First-principles data

(11-20)-oriented PbSnSTe surface (R3m), 6.6 Å thick layer by PBE -> electron affinity χ 4.0 eV
MgPbO3 (R3c) by HSE06 -> calculated largest energy gap near the Fermi level 2.038 eV, calculated energy separation between the highest filled and lowest empty states 2.038 eV
ordered Mg0.5Cd0.5SnO3 (R3), N at the O position (N_O) (4-fold site), with 16.7% nitrogen by PBEsol -> total spin magnetic moment of the cell 1 μ_B
TaSi3C4 (P3m1), vanadium at the Ta position, 1/4 substitution by MACE-MPA-0 (machine-learned potential) -> substitution energy -0.5 eV
CaF2 (Fm-3m) by PBEsol -> static ε_r 8 [expt.: static permittivity 6.81 (fluorite, at 1 MHz)]
(001)-oriented FeB-type TiB surface, 11.3 Å thick layer by PBE -> work function Φ 3.7 eV
α-quartz SiO2 (P3_221), B at the Si position (B_Si), 1/9 substitution by PBE -> total spin magnetic moment of the cell 1 μ_B, largest local spin magnetic moment μ_spin 0.183 μ_B
PdCoO2 delafossite by PBEsol -> average Fermi velocity 3.976 10⁵ m/s
TaNbO5 (P2_1/m) by PBE -> unit-cell edge length a 3.871 Å, lattice constant b 7.753 Å, lattice constant c 6.824 Å
(10-10)-oriented wurtzite GaP surface (P6_3mc), 13.4 Å thick layer by PBE -> electron affinity χ 3.9 eV [expt.: GaP (cubic, F-43m): electron affinity 4 eV]
Y2CH2 (P-3m1), (11-20) surface, 7.3 Å film by PBE (remark: doubtful: it includes the strain energy of another functional's geometry) -> specific surface energy 1.4 J m⁻²
(100)-oriented ordered Ga0.5Al0.5As surface (C2), 8.1 Å thick layer by PBE -> mean nearest-neighbour distance 2.467 Å, vertical distance between the film's topmost and bottommost nuclei 6.623 Å, shortest interatomic distance 2.448 Å
(001)-oriented rutile-type VF2 surface, 4.9 Å thick layer by PBE -> mean nearest-neighbour distance 2.028 Å, vertical distance between the film's topmost and bottommost nuclei 3.052 Å, shortest interatomic distance 2.017 Å
TaNbN (P31m), neutral O interstitial defect (O_i), relative to the pure elements, supercell of 27 atoms by PBEsol -> energy of formation -1.4 eV
(11-20)-oriented TiSiC2 surface (R3m), 8.0 Å thick layer by MACE-MPA-0 (machine-learned potential) -> specific surface energy 1.9 J m⁻²
HfPdSi (Pnma), Ge at the Si position (Ge_Si), 1/8 substitution by rev-vdW-DF2 (remark: doubtful: it includes the strain energy of another functional's geometry) -> substitution energy 0.5 eV
(100)-oriented Nb3CN2 surface (C2/m), 9.4 Å thick layer by PBEsol -> density of states within about 0.2 eV of the Fermi energy 0.477 states/eV per atom
B11 TiAg (P4/nmm) by MACE-MPA-0 (machine-learned potential) -> cell volume per atom 18 Å3/atom [expt.: TiAg (P4/mmm): volume 17.17 Å³/atom (diffraction)]
K2PbPCl (Cmmm), (100) surface, 6.5 Å film by r2SCAN -> work function Φ 2.5 eV
NbSSe (P-6m2), neutral S vacancy (V_S), 24-site supercell by PBE+D3(BJ) -> average outward breathing displacement of the defect's nearest neighbours 0.154 Å, largest atomic shift in the host crystal 0.441 Å
TiWRuCu (P4mm), (110) surface, 6.6 Å film by AM05 -> density of states within about 0.2 eV of the Fermi energy 1.010 states/eV per atom
hexagonal NbSi2 by PBE -> density of states within about 0.4 eV of the Fermi energy 0.330 states/eV per atom
ordered Hf1.5Zr1.5CN (P1), neutral interstitial N (N_i), 30-site supercell by LDA -> largest atomic shift in the host crystal 0.099 Å
Sn2SiGe3 (Imm2), (100) surface, 4.2 Å film, hydrogen-capped by r2SCAN -> valence band maximum below the vacuum level 4.9 eV